compound & space group & case & theory & average volume per atom [Å³ per atom] & experiment \\
\hline
rutile SnO2 & - & - & MS-B86bl & 12.4 & volume = 11.92 Å³/atom (diffraction) \\
Sb2S2Se & R-3m, No. 166 & (0001)-plane biaxial strain: -2.25% & optB86b-vdW & 24.7 & - \\
Zr2ZnN & C2/m & - & DFT-r2SCAN & 16.1 & - \\
In2Al2P3As & P-4m2 & - & SevenNet-l3i5 (machine-learned potential) & 24.3 & - \\
In2ZnHf & C2/m, No. 12 & - & PET-MAD-S 1.6 (machine-learned potential) & 19.8 & - \\
ZnNiPdCa2 & Imm2, No. 44 & - & optB86b-vdW & 19.9 & - \\
AlHgSBr & P3m1, No. 156 & - & DFT (LDA) & 24.9 & - \\
MgPbF6 & R-3 & - & PBEsol+D3 & 13.1 & volume = 13.88 Å³/atom (diffraction) \\